compound; symmetry; system; theory; remark; result; observed
NbAg7; Fm-3m, #225; -; PET-OMat-S (machine-learned potential); -; bulk elastic modulus 95 GPa; -
HfZrTi2Ni4Si4; Cm, #8; +0.8% uniaxial deformation along [100]; r²SCAN; -; "a-axis lattice constant 7.102 Å; unit-cell edge length b 7.212 Å; unit-cell parameter c 7.067 Å; ρ_calc 6.756 g/cm^3; mean NN distance 2.481 Å; minimum first-shell coordination distance d_min of Zr 2.701 Å"; -
elemental sulfur (S); C2/c, #15; at 6 GPa; r²SCAN+D3(BJ); -; computed E_g (direct) 1.464 eV; -
Pu2Ir; P-62m, #189; -; HSE; -; computed bandgap 0.00 eV; -
NaFeCr2O8; C2/m, #12; -; HSE; doubtful: two programs disagree under PBEsol; computed bandgap 2.72 eV; -
CdI2-type stannic selenide; -; -; GGA-PBEsol; -; "ρ_calc 5.943 g/cm^3; mean NN distance 2.714 Å; a-axis lattice constant 3.814 Å; unit-cell parameter c 6.134 Å; mean bond length between the Sn site and its 6 nearest neighbours 2.714 Å"; density 6.01 g/cm³ (trigonal), a = 3.81, c = 6.14 Å (single crystal)
N-diniobium pentoxide; C2/m, #12; +3% isotropic strain within the (100) plane; r²SCAN+rVV10; -; computed E_g (direct) 2.369 eV; unstrained Nb2O5 (orthorhombic T-phase, Pbam): band gap 3.42 eV (powder, UV-vis spectroscopy)
Hf2Fe2In; P4/mbm, #127; -; AM05; -; "density of states within about 0.2 eV of the Fermi energy 0.899 states/eV per atom; spin polarisation in the vicinity of the Fermi level -20.01 %; maximum atom-resolved spin moment 1.476 Bohr magnetons"; -
CoNiFeCu; Pmm2, #25; +1.5% isotropic strain within the (001) plane; CHGNet 0.3.0 (machine-learned potential); -; "strain energy 2.551 meV atom⁻¹; mean biaxial stress (tension positive) 2.412 GPa"; -
Bi2TeI; R-3m, #166; -0.8% isotropic strain within the (0001) plane; rev-vdW-DF2; -; average volume per atom 37.7 Å3/atom; -
CrAu3; I4/mmm, #139; -; HSE; -; heat of formation -0.14 eV/atom; -
Ta2TiWCo8; P-4m2, #115; at 8 GPa; r²SCAN; -; "density of states within about 0.4 eV of the Fermi energy 1.054 states/eV per atom; spin polarisation in the vicinity of the Fermi level -13.57 %; maximum atom-resolved spin moment 1.478 Bohr magnetons"; -
Co4Pd5PtNi2; P1, #1; P1 chemical order, 40% hetero-pairs; PET-OMat-S (machine-learned potential); -; heat of formation 0.04 eV/atom; -
AgAu2Fe4; Cmmm, #65; -; EAM (force field); -; average volume per atom 14.0 Å3/atom; -
In2Ga2Te3S; Cm, #8; -; HSE; doubtful: the cells may differ in a second way, such as a distortion that only some of them made, so their differences needn't come from the stated change; computed bandgap 0.47 eV; -
CuAlTiSe4; I-4, #82; -; SCAN; -; computed bandgap 1.11 eV; -